Simulation summary

crystal & space group & method & result & experimental value \\
\hline
LaNi$_2$In & Pmma & r2SCAN meta-GGA & Eliashberg coupling constant λ 0.39; share of the total EPC constant due to the three lowest-frequency phonon branches 31 %; T$_c$ 0.15 K; superconducting critical temperature T$_c$ (anisotropic calculation) 0.21 K; McMillan superconducting critical temperature 0.18 K; Allen–Dynes T$_c$ 0.18 K & - \\
ThCu$_2$Si$_2$ & I4/mmm & r2SCAN meta-GGA & Eliashberg coupling constant λ 0.30; share of the total EPC constant due to the three lowest-frequency phonon branches 35 %; T$_c$ 0.00 K; superconducting critical temperature T$_c$ (anisotropic calculation) 0.00 K; electronic heat capacity coefficient renormalised by electron-phonon coupling 4.1 mJ/(K² mol of formula units); Fermi-level density of states g(E$_F$) summed over spin 0.27 per eV per atom & - \\
TiMnAl$_2$ & P4/mmm & DFT (PBEsol) & λ$_{ep}$ (minority spin) 0.35; minority-spin transport electron-phonon coupling constant 0.37 & - \\
Th3P4-type La$_3$Te$_4$ & - & PBEsol with spin–orbit coupling & Eliashberg coupling constant λ 0.65; share of the total EPC constant due to the three lowest-frequency phonon branches 8 %; T$_c$ 2.3 K; superconducting critical temperature T$_c$ (anisotropic calculation) 2.5 K; McMillan superconducting critical temperature 2.5 K; Allen–Dynes T$_c$ 2.6 K & superconducting temperature = 5.3 K (Th3P4 type) \\
Mg$_3$PdAg$_2$ & P4/mmm & r2SCAN meta-GGA & Eliashberg coupling constant λ 0.23; share of the total EPC constant due to the three lowest-frequency phonon branches 31 %; T$_c$ 0.00 K; superconducting critical temperature T$_c$ (anisotropic calculation) 0.00 K; electronic heat capacity coefficient renormalised by electron-phonon coupling 5.3 mJ/(K² mol of formula units); Fermi-level density of states g(E$_F$) summed over spin 0.30 per eV per atom & - \\
ScZnSn & P63/mmc & PBEsol with spin–orbit coupling & Eliashberg coupling constant λ 0.13; share of the total EPC constant due to the three lowest-frequency phonon branches 15 %; T$_c$ 0.00 K; superconducting critical temperature T$_c$ (anisotropic calculation) 0.00 K; electronic heat capacity coefficient renormalised by electron-phonon coupling 1.6 mJ/(K² mol of formula units); Fermi-level density of states g(E$_F$) summed over spin 0.20 per eV per atom & - \\
BaPtSb & P-6m2 & PBEsol with spin–orbit coupling & Eliashberg coupling constant λ 0.87; share of the total EPC constant due to the three lowest-frequency phonon branches 69 %; T$_c$ 3.5 K; superconducting critical temperature T$_c$ (anisotropic calculation) 3.7 K; McMillan superconducting critical temperature 3.7 K; Allen–Dynes T$_c$ 3.9 K & superconducting temperature = 1.64 K (by heat capacity, on single crystals) \\
Sc$_3$IrZn$_3$Ge$_2$ & P-62m & PBEsol with spin–orbit coupling & Eliashberg coupling constant λ 0.40; share of the total EPC constant due to the three lowest-frequency phonon branches 35 %; T$_c$ 0.24 K; superconducting critical temperature T$_c$ (anisotropic calculation) 0.32 K; McMillan superconducting critical temperature 0.29 K; Allen–Dynes T$_c$ 0.29 K & - \\